{"compound": "Bi2Hg3", "space_group": "P-3m1, No. 164", "method": "PBE", "ρ_calc [g/cc]": 9.878, "average nearest-neighbor distance [Å]": 3.124, "d_avg (Hg site to first-shell neighbours) [Å]": 3.643}
{"compound": "AgH2Li", "space_group": "R-3m, No. 166", "method": "LDA", "lowest Γ-point phonon frequency excluding acoustic modes (imaginary reported as negative) [cm⁻¹]": -391.1}
{"compound": "CsGe2I6Rb", "space_group": "P4/mmm, No. 123", "method": "PET-OMat-S+D3(BJ) (machine-learned potential)", "ΔEf [eV atom⁻¹]": -1.09}
{"compound": "Mg4S3Te", "space_group": "P3m1, No. 156", "method": "PBEsol", "compression modulus [GPa]": 50}
{"compound": "Hg6S2SeTe3", "space_group": "Cm", "system": "+2% biaxial strain in the (001) plane, other dimensions held", "method": "Stillinger-Weber (force field)", "strain-induced change in total energy [meV per atom]": 8.001, "direction-averaged in-plane stress σip (positive for tension) [GPa]": 2.093}
{"compound": "ZrNi", "space_group": "P4/nmm", "system": "at 7.5 GPa", "method": "PBEsol", "density of states within about 0.2 eV of the Fermi energy [states/eV per atom]": 0.982, "mean carrier speed at the Fermi energy [10⁵ m/s]": 3.055}
{"compound": "NbS4Se4V3", "space_group": "P3m1, No. 156", "system": "on the lattice of NbMo3S4Se4", "method": "PBE+D3(BJ)", "density of states within about 0.4 eV of the Fermi energy [states/eV per atom]": 0.500, "spin polarisation near the Fermi level [%]": -10.30, "largest atomic spin magnetic moment [μ_B]": 0.828}
{"compound": "O6PbRu2Zr", "space_group": "P4/mmm, No. 123", "method": "PBEsol", "spin polarisation near the Fermi level [%]": -40.66, "largest atomic spin magnetic moment [μ_B]": 0.300}
{"compound": "ClLi4P", "space_group": "R-3m, No. 166", "system": "-1.5% biaxial strain in the (0001) plane", "method": "vdW-DF-cx", "strain-induced change in total energy [meV per atom]": 2.136, "direction-averaged in-plane stress σip (positive for tension) [GPa]": -1.252}
{"compound": "Ba2BiO6Sc", "space_group": "Cmmm, No. 65", "system": "on the lattice of ScPb2BiO6", "method": "HSE06", "calculated bandgap [eV]": 0.53}
{"compound": "α-O3W", "space_group": "P4/ncc, No. 130", "method": "PBEsol", "remark": "doubtful", "direction-averaged hole mass mh (harmonic mean) [mₑ]": 1.782}
{"compound": "CdSn2O3", "space_group": "C2/m", "method": "r2SCAN", "V/N [Å^3/atom]": 17.7}
{"compound": "GeS", "space_group": "P-6m2", "method": "AM05", "V/N [Å^3/atom]": 19.5, "measured": "GeS (Pnma): volume = 20.54 Å³/atom (diffraction)"}
{"compound": "FeNiO5Ti", "space_group": "Amm2, No. 38", "method": "r2SCAN", "remark": "doubtful: it includes the strain energy of another functional's geometry", "ΔEf [eV atom⁻¹]": -1.96}
{"compound": "LiNbO3", "space_group": "C2/m, No. 12", "system": "+1% uniaxial strain along [010], other dimensions held", "method": "CHGNet 0.3.0+D3(BJ) (machine-learned potential)", "strain-induced change in total energy [meV per atom]": 0.506, "σ (uniaxial, tension positive) [GPa]": 1.346}
{"compound": "In5GaAl2N8", "space_group": "Cm", "method": "r2SCAN", "cell length a [Å]": 22.66, "b lattice parameter [Å]": 3.372, "lattice constant c [Å]": 5.904, "ρ_calc [g/cc]": 6.162, "average nearest-neighbor distance [Å]": 2.000, "β (conventional cell) [deg]": 104.6}
{"compound": "InAlSb2", "space_group": "P-4m2", "system": "+3% shear strain between [001] and [110]", "method": "HSE06@PBE", "calculated bandgap [eV]": 1.19}
{"compound": "C4GeSi4Sn", "space_group": "R3m, No. 160", "system": "+0.8% biaxial strain in the (0001) plane", "method": "SevenNet-0 (machine-learned potential)", "strain-induced change in total energy [meV per atom]": 1.504, "direction-averaged in-plane stress σip (positive for tension) [GPa]": 2.264}
{"compound": "V6GaSi", "space_group": "Pm-3", "system": "-1.5% biaxial strain in the (001) plane", "method": "PBEsol", "V/N [Å^3/atom]": 12.7}
{"compound": "Pt2Se3Te", "space_group": "P3m1", "system": "-1.6% biaxial strain in the (0001) plane", "method": "LDA", "density of states within about 0.2 eV of the Fermi energy [states/eV per atom]": 0.548}
{"compound": "Fe2LaO6Sr", "space_group": "P4/mmm, No. 123", "system": "+2% uniaxial strain along [001], other dimensions held", "method": "MACE-MPA-0 (machine-learned potential)", "strain-induced change in total energy [meV per atom]": 3.546, "σ (uniaxial, tension positive) [GPa]": 4.524}
{"compound": "CrHf2N5Nb2", "space_group": "R3m, No. 160", "method": "SevenNet-0 (machine-learned potential)", "G_Hill [GPa]": 47.89, "E_Hill [GPa]": 135.0, "elastic constant C11 [GPa]": 329.2, "elastic constant C12 [GPa]": 244.8, "elastic constant C13 [GPa]": 207.1, "elastic constant C33 [GPa]": 283.2}
{"compound": "Cu2O4PbTi", "space_group": "I-4m2, No. 119", "method": "PBEsol", "calculated bandgap [eV]": 0.00}
{"compound": "3R-S2W", "system": "+2% biaxial strain in the (10-10) plane", "method": "optB88-vdW", "remark": "without LO-TO splitting", "highest optical phonon frequency at Γ [cm⁻¹]": 420, "measured": "unstrained S2W (P63/mmc): highest zone-centre phonon = 438.3 cm⁻¹ (powder, 300 K, infrared reflectance)"}